Computed values

hybrid DFT (HSE06) gives CdIn2SiO6 (space group R3, rhombohedral) (under uniaxial strain of +1.5% in the [0001] direction) a calculated smallest direct gap of 2.920 eV.
DFT-PBEsol gives calcium pyroniobate (space group C2/m, monoclinic) a calculated smallest direct gap of 4.135 eV.
mBEEF predicts that HgZn4SeTe4 (space group Cm, monoclinic) (pressurized to 1.5 GPa) has a calculated smallest direct gap of 0.921 eV.
r2SCANh predicts that Sc4C3 (space group I-43d, cubic) (-2.4% (110) biaxial strain, out-of-plane dimension fixed) has a calculated smallest direct gap of 0.871 eV.
HSEsol predicts that LuCuCdAs2 (space group P3m1, trigonal) (in the LuCuZnAs2 lattice) has a calculated smallest direct gap of 1.351 eV.
WC gives zincblende beryllium telluride (under uniaxial strain of +2.4% in the [110] direction) a calculated smallest direct gap of 3.373 eV. When unstrained BeTe (F-43m) is measured, the smallest direct gap is 4.1 eV (298 K).
DFT-PBEsol predicts that ScTlSe2 (space group R-3m, rhombohedral) has a calculated smallest direct gap of 0.922 eV.
r2SCAN+D4 gives tetradymite-type Bi2Te2Se a calculated smallest direct gap of 0.497 eV. Experiment gives Bi2Te2Se (R-3m) a band gap of 0.3 eV.
hybrid DFT (HSE06) gives T-yttrium orthoniobate (pressurized to 8 GPa) a calculated smallest direct gap of 5.784 eV. In experiments on YNbO4 (C2/c) at ambient pressure, the band gap is 4.4 eV (transmittance).
GW (G0W0@r2SCAN) predicts that C4H20B4Cl2N2O6 (space group P-1, triclinic) (under uniaxial strain of +0.8% in the [010] direction) has a calculated smallest direct gap of 7.218 eV.
HSEsol predicts that Ga4Al3In3P4Sb6 (space group Cm, monoclinic) (pressurized to 3 GPa) has a calculated smallest direct gap of 0.696 eV.
revM06 predicts that C7H7NO2Se4 (space group P21/c, monoclinic) has a calculated smallest direct gap of 3.994 eV.